First-principles data

Crystal	Space group	System	Functional	Volume per atom [Å³/atom]	experiment
Ca₂MgAsSb	Cmc2₁	at 2 gigapascals	r2SCAN	26.8	-
PbRuTeO₆	P312	-	HISS	14.1	-
TaGe2	P6222	at 15 GPa	LDA	14.4	TaGe2 (P6222) at ambient pressure: volume 15.79 Å³/atom (diffraction)
silver aluminum fluoride AgAlF₆	R3̄	-	r2SCAN	11.8	-
SiO₂	P6₃22	-	r²SCAN+D3(BJ)-ATM	15.4	SiO2 (P3221): volume 12.57 Å³/atom (diffraction)
HfTiNi2Si8	P2/m	-	HSE06	14.9	-
PNSe	P32	-	r²SCAN+D4	18.3	-
MgZnSi₂N₄	I4̄	-	r2SCAN	10.4	-